Calculated properties

With MACE-MPA-0 (machine-learned potential), we obtain for BeZn2STe2 (P63mc) a C44 of 16.24 GPa, a Poisson's ratio ν_H in the Hill approximation of 0.315, an aggregate compressional wave velocity V_P of 3.937 km/s, an isotropic aggregate V_S of 2.047 km/s and a Debye temperature (elastic) of 236.1 K.
Calculations on the (11-20) surface plane of HgBiAs (mercury bismuth arsenide) (R3m) (8.0 Å thin film) with HSE06 hybrid DFT (remark: doubtful: this k-mesh is coarse for a metal) yield an EA of 3.7 eV.
Calculations on intermetallic MoAl12 (Im-3) with HSE06 hybrid DFT (remark: doubtful) yield a density of states within about 0.4 eV of the Fermi energy of 0.250 states/eV per atom.
With DFT (PBEsol), we obtain for the intermetallic MnFe5Ni4(110) surface (P4mm) (3.4 Å thin film) a density of states within about 0.2 eV of the Fermi energy of 1.099 states/eV per atom, a DOS spin polarization near E_F of -59.65 % and a largest local magnetic moment (spin contribution) of 3.750 Bohr magnetons.
Calculations on Fe2NiTe2 (Ibam) with DFT-LDA yield a net magnetic moment μ of 1.1 μB per atom.
Calculations on the (10-10) surface plane of ScV2B6 (scandium vanadium boride) (P6/mmm) (18.1 Å thin film) with HSE06 hybrid DFT yield a work function Φ of 5.6 eV.
With r2SCAN+D3(BJ), we obtain for LuSc5IrO12 (lutetium scandium iridium oxide) (P1) a volume per atom of 11 Å³/atom.
In the lab, NbS3 (P-1) shows a band gap of 1.0 eV (photoconduction edge). Calculations on triclinic NbS3 with r2SCAN+D3(BJ) yield a computed widest DOS gap near the Fermi level E_F of 0.468 eV and a computed HOMO-LUMO gap of 0.468 eV.
With TASK, we obtain for a (110) film of SrZrPt2 (about 10 Å thick (on the ordered crystal's own axes), with La for the outermost Sr) a work function Φ of 2.5 eV.
Calculations on ZrSnSe4 (Cmc21) with HSE06+D3(BJ) yield a computed electronic band gap of 1.0 eV.
Calculations on a 2D sheet of ordered WSe0.5Te1.5 (P21/m) (1-layer-thick film) with DFT-LDA (remark: doubtful: it includes the strain energy of another functional's geometry) yield a formation energy per atom of -0.2 eV per atom.
With r2SCAN+SOC, we obtain for MgLa4Cu (P4/mmm) (remark: doubtful: it includes the strain energy of another functional's geometry) a formation energy per atom of -0.1 eV per atom.
Calculations on the neutral Br self-interstitial (Br_{i}) in Na2CdSnBr6 (sodium cadmium tin bromide) (R3) (30-atom simulation cell) with r2SCAN meta-GGA yield a total spin moment m_s of the cell of 1 Bohr magnetons and a largest local magnetic moment (spin contribution) of 0.249 Bohr magnetons.
Measurements on bulk Li2ZrO3 (C2/c) find a smallest direct gap of 5.5 eV (powder, UV-vis diffuse reflectance). Calculations on the (010) surface plane of Li2ZrO3 (lithium zirconium oxide) (Cmmm) (19.0 Å thin film) with HSE06 hybrid DFT yield a computed electronic band gap of 5.2 eV.
Calculations on the intermetallic InSn(110) surface (I41/amd) (8.6 Å thin film) with rVV10 yield a work function Φ of 4.0 eV.
Calculations on ordered In0.25Al0.625Ga0.125Te0.5S0.5 (Cm) with r2SCAN+D3(BJ) (remark: doubtful: the gap is so narrow that the bands may be inverted) yield a hole effective mass m_h* harmonically averaged over directions of 0.306 m0.
Calculations on a thin film exposing the (11-20) face of Zr3O (zirconium oxide) (ca. 11 Å thick, outermost zirconium exchanged for titanium) with r2SCAN meta-GGA yield a net magnetic moment μ of 0.4 μB per atom.
Experiment gives BaSi2 (P-3m1) a volume of 25.20 Å³/atom (diffraction). With DFT (PBEsol), we obtain for BaSi2 (barium silicide) (C2/m) a volume per atom of 24 Å³/atom.
Calculations on a neutral Pd-site vacancy (VPd) (next to 12 Pd) in intermetallic RhPd4 (R-3m) (35-atom simulation cell) with DFT (PBEsol) yield a density of states within about 0.4 eV of the Fermi energy of 1.663 states/eV per atom.
Calculations on In on the Sb site (InSb) (site 2 of 3) in delta-Sb2Te (1 of 24 replaced) with r2SCAN+rVV10 yield a lattice parameter a of 4.295 Å, a lattice parameter c of 17.83 Å, a mean dopant–neighbour distance over the 6 closest atoms of 3.054 Å and an atomic volume change ΔΩ/Ω_0 of -0.536 %.
With HSEsol, we obtain for the SrBiO2Br(110) surface (P21/m) (10.8 Å thin film) (remark: doubtful: it includes the strain energy of another functional's geometry) a surface energy per unit area of 0.4 J/m2.
With vdW-DF-C09, we obtain for the (0001) surface of Cu3Al (P63/mmc) (8.4 Å film) a work function Φ of 4.7 eV.
Calculations on Ag substituting for Mn in MnAl6 (Cmcm) (1 in 6) with HSEsol yield a density of states within about 0.4 eV of the Fermi energy of 0.233 states/eV per atom.
Calculations on a neutral Hf-site vacancy (VHf) in zircon-type HfSiO4 (36-atom simulation cell) with r2SCAN meta-GGA yield a total spin moment m_s of the cell of 4.001 Bohr magnetons and a largest local magnetic moment (spin contribution) of 0.452 Bohr magnetons.